As measured, SiO2 (P41212) at ambient pressure has a volume of 14.35 Å³/atom (diffraction). With r2SCAN+rVV10, we obtain for α-cristobalite SiO2 (space group #92) (at 3 GPa) a V/N of 12.0 A^3/atom.
With SevenNet-l3i5 (machine-learned potential), we obtain for MgZrInC (space group #187) a V/N of 18.7 A^3/atom.
With PET-OMAD-S (machine-learned potential), we obtain for Ga3AlN4 (space group #156) (+0.8% uniaxial strain along [0001]) a V/N of 11.2 A^3/atom.
Calculations on TlAlSe2 (space group #140) with DFT-PBEsol yield a V/N of 25.3 A^3/atom.
Calculations on InAlPSb (space group #160) (-2.4% biaxial strain in the (0001) plane) with DFT-PBEsol yield a V/N of 26.1 A^3/atom.
When unstrained TlO4Cl (F-43m) is measured, the volume is 18.36 Å³/atom (diffraction). Calculations on TlO4Cl (space group F-43m) (+2.25% biaxial strain in the (110) plane) with DFT (LDA) yield a V/N of 17.0 A^3/atom.
Calculations on TaVSe5 (space group #6) (at 9 GPa) with DFT (LDA) yield a V/N of 18.2 A^3/atom.
In the lab, unstrained Au (P63/mmc) shows a volume of 17.77 Å³/atom (diffraction). Calculations on 2H-Au (+1% biaxial strain in the (11-20) plane) with SevenNet-l3i5 (machine-learned potential) yield a V/N of 18.3 A^3/atom.